| crystal | space group | system | functional | remark | result | observed |
|---|---|---|---|---|---|---|
| Au<sub>2</sub>S<sub>2</sub>Se<sub>2</sub>SiZn | C2, monoclinic | - | optB86b-vdW | - | formation energy per atom -0.32 eV atom⁻¹ | - |
| Sr2Ca | I4/mmm | - | PBEsol | - | avg. Fermi velocity v<sub>F</sub> 2.481 10⁵ m/s; direction-averaged ω<sub>p</sub> 2.145 eV; ω<sub>p</sub> (basal plane) 2.173 eV; ω<sub>p</sub> ∥ c 2.088 eV; ρ × λ (directional average) 21.31 10⁻¹⁶ Ω m²; ρλ figure of merit for basal-plane transport 20.60 10⁻¹⁶ Ω m² | - |
| AgLaS<sub>3</sub>Sr | C2/m, monoclinic | - | PBEsol | - | Debye temperature from elastic constants 268.1 K | - |
| HgPb2Sn2Te5 | Imm2 | - | r²SCAN | - | V/N 32.5 Å³ per atom | - |
| Ba<sub>2</sub>CaF<sub>6</sub>Sr<sub>3</sub> | C2/m, monoclinic | - | PET-MAD-S 1.6 (machine-learned potential) | - | bulk modulus B<sub>0</sub> 40 GPa | - |
| As<sub>3</sub>In<sub>6</sub>P<sub>2</sub>Sb | Pmm2, orthorhombic | - | GFN1-xTB (tight binding) | without LO-TO splitting | ω<sub>max</sub>(Γ) 337 cm⁻¹ | - |
| Ba3CaTe4 | Cmmm | +1% biaxial strain in the (001) plane | LDA | - | E(ε) − E(0) 1.463 meV per atom; ⟨σ<sub>∥</sub>⟩ (tension positive) 0.659 GPa | - |
| AlN | F-43m, cubic | -3% uniaxial strain along [110] | HSEsol | - | computed direct gap E<sub>g</sub>,dir 5.613 eV; E(ε) − E(0) 10.44 meV per atom; longitudinal stress in uniaxial tension (+) or compression (−) -11.09 GPa | AlN (F-43m): smallest direct gap = 5.93 eV (film, spectroscopic ellipsometry) |
| Al<sub>7</sub>Ru | P4/mmm, tetragonal | - | HSE06 | - | DOS within ~0.2 eV of E<sub>F</sub> 0.357 states/eV per atom | - |
| Mo<sub>2</sub>NbTa<sub>4</sub> | Cmmm, orthorhombic | - | TM | - | V/N 17.7 Å³ per atom | - |
| ZrTa2NbSi2 | Cm | - | PBEsol | - | DOS within ~0.2 eV of E<sub>F</sub> 0.615 states/eV per atom; polycrystalline shear modulus in the Voigt-Reuss-Hill approximation 121.7 GPa; Young's modulus E in the Hill approximation 302.1 GPa; ρ × λ (directional average) 13.51 10⁻¹⁶ Ω m²; isotropic Poisson ratio (VRH) 0.242; longitudinal sound speed in the polycrystalline material 5.947 km s⁻¹ | - |
| AcCuSO6 | #149 | - | PBEsol | - | polycrystalline shear modulus in the Voigt-Reuss-Hill approximation 55.26 GPa; Young's modulus E in the Hill approximation 147.5 GPa; c<sub>11</sub> 241.2 GPa; c<sub>12</sub> 121.5 GPa; c<sub>13</sub> 99.75 GPa; c<sub>33</sub> 216.8 GPa | - |
| BiKLi<sub>2</sub> | Pmmn, orthorhombic | - | rVV10 | - | formation energy per atom -0.51 eV atom⁻¹ | - |
| Ca<sub>2</sub>ClP | R-3m, rhombohedral | - | LDA | - | formation energy per atom -1.82 eV atom⁻¹ | - |
| Pd<sub>2</sub>TaZn | P4/mmm, tetragonal | - | WC | - | formation energy per atom -0.46 eV atom⁻¹ | - |
| ScZrRuCu | F-43m | - | r²SCAN | doubtful | avg. Fermi velocity v<sub>F</sub> 4.609 10⁵ m/s | - |